Computed values

Ti3MoCu2 (P4/mmm, tetragonal), (110) surface, film 8.9 angstroms in thickness | DFT (r2SCAN) | surface energy σ 2.08 J/m2
PdPtCo2Ge2 (P4mm), neutral Ge-on-Co antisite, 24-atom cell, from the pure elements | PET-OMat-S (machine-learned potential) | E_f 0.53 eV
Co2PtSi2 (P4/mbm, tetragonal), (100) surface, film 6.6 angstroms in thickness | hybrid DFT (HSE06) (remark: doubtful: it includes the strain energy of another functional's geometry) | surface energy σ 1.13 J/m2
ScPdNi2 (P4/mmm, tetragonal), neutral nickel vacancy (V_Ni), 32-atom supercell, referenced to the pure elements | MACE-MPA-0 (machine-learned potential) | E_f 1.13 eV
Nb2Au (P4/nmm), (100) surface, 6.7 Å film | DFT (r2SCAN) | N(E) within ~0.2 eV of EF 0.998 states/eV per atom
Mg2ScZn (F-43m, cubic), neutral scandium vacancy (V_Sc), 32-atom supercell, referenced to the pure elements | DFT (r2SCAN) (remark: doubtful) | E_f -0.30 eV
Ga2AlAs3 (R3), neutral As vacancy (site 2 of 4), 48-atom cell | DFT (r2SCAN) | average outward relaxation of the first-neighbor shell around the defect -0.236 Å | maximum displacement of a host atom from its unrelaxed position 0.528 Å
Ni7In3 (C2/m, monoclinic), (100) surface, film 6.5 angstroms in thickness | hybrid DFT (HSE06) | calculated energy band gap 0.00 eV
Co2NiCu (R3m, rhombohedral), (11-20) surface, film 4.9 angstroms in thickness | EAM (force field) | surface energy σ 2.07 J/m2
AgSnCl3 (R-3), (0001) surface, 12.0 Å film | HSE12s (remark: doubtful: it includes the strain energy of another functional's geometry) | surface energy σ 0.02 J/m2
Cd7STe6 (R3m, rhombohedral), cadmium-site aluminum (Al_Cd) (site 5 of 7), 1-in-21 replacement | DFT (PBEsol) (remark: doubtful) | M_tot per cell 0.336 μ_B | maximum local spin moment 0.024 μ_B
chalcopyrite MgSiAs2 (I-42d, tetragonal), magnesium-site cadmium (Cd_Mg), 1-in-10 replacement | ωB97X | calculated maximum gap around the Fermi energy 5.995 eV | calculated energy separation between the highest filled and lowest empty states 5.995 eV; vs measured: undoped MgSiAs2 (I-42d): band gap 1.83 eV